First-principles data

tetragonal La2CuZn4Si3 (space group P-4m2) was studied in r2SCAN, where its volume equals 18.3 Å^3/atom.

Within r2SCAN+rVV10, triclinic C7H3OClF2 (space group P-1) is found to have a volume of 11.4 Å^3/atom. Experiment gives C7H3OClF2 (P-1) a volume of 12.07 Å³/atom (90 K, diffraction).